Calculated properties

BiCu2YO2Se2 (space group P4mm, tetragonal), substitutional Zr impurity at the Y site (Zr_Y), on 1 of 4 sublattice sites | HSE06 (remark: doubtful: the moment doesn't fit the electron count, so bands are partly filled on this k-mesh) | calculated max. energy gap near E_F 1.357 eV | calculated E_gap (HOMO-LUMO) 0.000 eV | net μ_spin per cell 0.750 Bohr magnetons | maximum site-projected spin moment 0.412 Bohr magnetons
CdC4N2H4Cl2 (space group C2/m, monoclinic) | PBEsol | average volume per atom 13.0 Å3/atom [expt.: volume = 12.78 Å³/atom (295 K, diffraction)]
Pt2RuNb (space group P4/mmm, tetragonal), substitutional Co impurity at the Ru site (Co_Ru), on 1 of 8 sublattice sites | r2SCAN | mean density of states in a window of roughly ±0.4 eV centred on E_F 0.545 states/eV per atom | spin polarization ratio near the Fermi energy -6.16 % | net μ_spin per cell 2.012 Bohr magnetons | maximum site-projected spin moment 1.790 Bohr magnetons
IrMoTiZr (space group F-43m, cubic), neutral Mo on the Ir site (Mo_Ir), 32-atom host supercell | HISS | mean density of states in a window of roughly ±0.4 eV centred on E_F 0.592 states/eV per atom
PtS (space group P42/m), Cu substituting for Pt (site 2 of 3), 1 in 16 | PBEsol | energy of substitution 0.68 eV
TiSrN2 (space group P4/nmm, tetragonal), (100)-oriented surface, 13.5-Å-thick slab | HSE12+SOC | calculated band gap 2.75 eV [expt.: bulk TiSrN2 (P4/nmm): band gap = 1.63 eV (polycrystal, optical absorption edge)]
TiWAg3Al3 (space group Pmmm) | HSE06 | mean density of states in a window of roughly ±0.4 eV centred on E_F 0.510 states/eV per atom
PtNi5 (space group P-3m1) | PBEsol+DMFT | calculated band gap 0.00 eV